Within PBEsol, MnNiF4 in Cmmm (+1.5% biaxial strain in the (100) plane) is found to have a maximum local spin moment of 4.426 Bohr magnetons, a ΔE vs. the undeformed cell of 3.521 meV per atom and a mean in-plane stress σ_∥ (positive = tensile) of 3.675 GPa.
As measured, unstrained Ta3N5 (Cmcm) has a volume of 12.73 Å³/atom (diffraction). Within PBE, Ta3N5 in Cmcm (+1.6% biaxial strain in the (001) plane) is found to have a mean atomic volume of 13.3 Å^3/atom.
Within MACE-MPA-0 (machine-learned potential), Mg2TiSn3O10 in Cm (+2.25% biaxial strain in the (001) plane, other dimensions held) is found to have a ΔE vs. the undeformed cell of 13.61 meV per atom and a mean in-plane stress σ_∥ (positive = tensile) of 6.995 GPa.
MgCu2O4 in I41/a (at 3 GPa) was studied in PBE, where its effective mass of electrons equals 2.20 m_e.
Within PBE, Ni4SiGe3 in Pm (+2% biaxial strain in the (001) plane) is found to have a cell parameter a of 5.457 Å, a unit cell dimension b of 3.513 Å, a cell parameter along the c axis of 5.672 Å, a mass density of 7.342 g/cm^3, a mean nearest-neighbour (NN) spacing of 2.350 Å and a shortest Ge–neighbor distance in the first coordination shell of 2.357 Å.
CSi5 in Cmc21 was studied in GFN1-xTB (tight binding), where its mean atomic volume equals 19.4 Å^3/atom.
Within GFN1-xTB (tight binding), Ge3C in R3m is found to have a mean atomic volume of 18.6 Å^3/atom.
Within LDA, Sc3InN4 in Cmmm is found to have a mass density of 5.662 g/cm^3, a mean nearest-neighbour (NN) spacing of 2.210 Å, a cell parameter a of 6.289 Å, a unit cell dimension b of 8.988 Å, a cell parameter along the c axis of 3.172 Å and a mean distance between the indium site and the 6 closest atoms of 2.285 Å.
Hf2Mo2CN3 in R-3m was studied in PBEsol, where its density of states within about 0.2 eV of the Fermi energy equals 0.469 states/eV per atom.
GaAl2Sb3 in Imm2 (+2% uniaxial strain along [010], other dimensions held) was studied in MACE-MPA-0 (machine-learned potential), where its ΔE vs. the undeformed cell equals 3.329 meV per atom and its uniaxial tensile stress (negative in compression) equals 1.746 GPa.
Within PBE0@PBE, MgS in P63mc is found to have a calculated energy gap of 5.20 eV.
When GaP (F-43m) is measured, the Poisson's ratio is 0.31 (single crystal), the Knoop hardness is 8.24 GPa, the longitudinal speed of sound is 6.32 km/s (298 K), the transverse speed of sound is 3.75 km/s and the Debye temperature is 445 K (cubic, 300 K). Within r2SCAN, zinc-blende GaP in F-43m is found to have a ν_VRH of 0.243, a Vickers hardness (empirical model) of 8.459 GPa, a polycrystalline P-wave velocity of 6.372 km/s, a polycrystalline transverse sound velocity of 3.711 km/s and a Debye temperature from elastic constants of 447.4 K.
Within PBE, RuCo in P2/m is found to have a magnetic moment per atom of 0.43 μB/atom.
InAlN2 in Cm was studied in PET-OMAD-S (machine-learned potential), where its shear modulus (VRH average) equals 74.68 GPa and its modulus of elasticity (Hill average) equals 193.9 GPa.
When InGaP2 (alloy, F-43m) at ambient pressure is measured, the highest zone-centre phonon is 372 cm⁻¹ (infrared transmission). CuPt-type InGaP2 (at 0.5 GPa) was studied in MACE-MPA-0 (machine-learned potential) (remark: without LO-TO splitting), where its highest optical phonon frequency at Γ equals 344 cm-1.
Within PBE, Pt4GeSi in P-6m2 (at 6 GPa) is found to have a mean atomic volume of 15.0 Å^3/atom.
Within PBE, Au6STeCl2 in C2 is found to have a calculated energy gap of 0.00 eV.
KNiCrF6 in Imma was studied in PBE+U, where its mean atomic volume equals 15.4 Å^3/atom.
Sr2HfTiO6 in Amm2 (+3% biaxial strain in the (100) plane) was studied in MACE-MPA-0 (machine-learned potential), where its mean atomic volume equals 14.0 Å^3/atom.
Cu4SbAs in P4mm was studied in PBE, where its formation energy from the elements equals 0.04 eV/atom.
A nanosheet of HfSSe (+2.4% biaxial strain in its plane) was studied in MACE-MPA-0 (machine-learned potential), where its lowest ω_opt(Γ) (< 0 if imaginary) equals 108.1 cm-1.
In4AuAlAs5P in Cm was studied in PBEsol, where its density of states within about 0.4 eV of the Fermi energy equals 0.299 states/eV per atom.
Experiment gives Rb2TeCl6 (Fm-3m) a refractive index of 1.867 (powder, at 589 nm, grain immersion in white light). vacancy-ordered double perovskite Rb2TeCl6 was studied in PBE, where its lowest ω_opt(Γ) (< 0 if imaginary) equals -27.63 cm-1, its direction-averaged optical dielectric constant equals 3.095, its directionally averaged long-wavelength refractive index equals 1.759 and its birefringence n_∥ − n_⊥ relative to the optic axis equals 0.000.
TaMnC in I-4m2 was studied in PET-OMat-S (machine-learned potential) (remark: not the ground state), where its elastic modulus C44 equals 65.42 GPa.
LiCo3C in Pm-3m (no spin) was studied in LDA, where its density of states within about 0.2 eV of the Fermi energy equals 1.532 states/eV per atom.
In2Ga2SSe3 in P3m1 was studied in PBE+D3(BJ), where its effective mass of electrons equals 0.11 m_e.
Within MACE-MPA-0 (machine-learned potential), HfVNb2N4 in Pmm2 is found to have a mean atomic volume of 10.5 Å^3/atom.
Within PET-OMat-S (machine-learned potential), NaAu2Cu2P4 in P-3m1 is found to have a formation energy from the elements of -0.03 eV/atom.
Within PBEsol, CdB2HfO6 in R-3 is found to have a cell parameter a of 4.903 Å, a cell parameter along the c axis of 15.61 Å, a mass density of 6.264 g/cm^3, a mean nearest-neighbour (NN) spacing of 1.545 Å, a shortest O–neighbor distance in the first coordination shell of 1.381 Å and a distance from O to its farthest first-shell neighbor of 1.381 Å.
Within LDA, CdHgSeTe in P3m1 (+4.5% shear strain between [0001] and [11-20]) is found to have a calculated energy gap of 0.00 eV.
Al4Se3S in P3m1 was studied in r²SCAN+D3(BJ) (remark: without LO-TO splitting), where its highest optical phonon frequency at Γ equals 475 cm-1.
Within r2SCAN, cubic GaSb is found to have a mean atomic volume of 28.8 Å^3/atom.